Calculated properties

C$_6$H$_{10}$N$_{22}$O$_4$ (P$\bar{1}$), under an applied pressure of 1.5 GPa by r2SCAN+D3(BJ) (remark: without LO-TO splitting) -> maximum zone-center phonon frequency (no LO-TO splitting) 3582 cm-1 [measured: C6H10N22O4 (P-1) at ambient pressure: highest zone-centre phonon = 3417 cm⁻¹ (infrared)]
PuCo$_2$ (Fd$\bar{3}$m) by PET-OMat-S (machine-learned potential) (remark: without LO-TO splitting) -> maximum zone-center phonon frequency (no LO-TO splitting) 315 cm-1
NbCu$_2$ (I4/mmm) by MACE-MPA-0 (machine-learned potential) (remark: without LO-TO splitting) -> maximum zone-center phonon frequency (no LO-TO splitting) 197 cm-1
YTa$_3$O$_9$ (Pnma), keeping the LaTa$_3$O$_9$ lattice by GGA-PBEsol (remark: without LO-TO splitting) -> maximum zone-center phonon frequency (no LO-TO splitting) 868 cm-1
Hf$_4$NiAs (P4/mcc) by GGA-PBEsol (remark: without LO-TO splitting) -> maximum zone-center phonon frequency (no LO-TO splitting) 258 cm-1
B$_6$P$_3$AsSb$_2$ (P3m1) by PET-MAD-S 1.6 (machine-learned potential) (remark: without LO-TO splitting) -> maximum zone-center phonon frequency (no LO-TO splitting) 806 cm-1
C9H8BrNO (P-1), at 4 GPa by rVV10 (remark: without LO-TO splitting) -> maximum zone-center phonon frequency (no LO-TO splitting) 3166 cm-1
Zr3AlC (Pm-3m) by PET-OMat-S (machine-learned potential) (remark: without LO-TO splitting) -> maximum zone-center phonon frequency (no LO-TO splitting) 594 cm-1
CaGeSe$_2$O$_8$ (R$\bar{3}$m) by MACE-MPA-0 (machine-learned potential) (remark: without LO-TO splitting) -> maximum zone-center phonon frequency (no LO-TO splitting) 840 cm-1
ZrVNi$_2$Si$_4$ (P4mm) by PET-OMat-S (machine-learned potential) (remark: without LO-TO splitting) -> maximum zone-center phonon frequency (no LO-TO splitting) 388 cm-1
WRh$_4$ (I4/m) by SevenNet-l3i5 (machine-learned potential) (remark: without LO-TO splitting) -> maximum zone-center phonon frequency (no LO-TO splitting) 194 cm-1
Zn$_4$Be$_3$S$_6$Se (R3m) by PET-OMat-S (machine-learned potential) (remark: without LO-TO splitting) -> maximum zone-center phonon frequency (no LO-TO splitting) 600 cm-1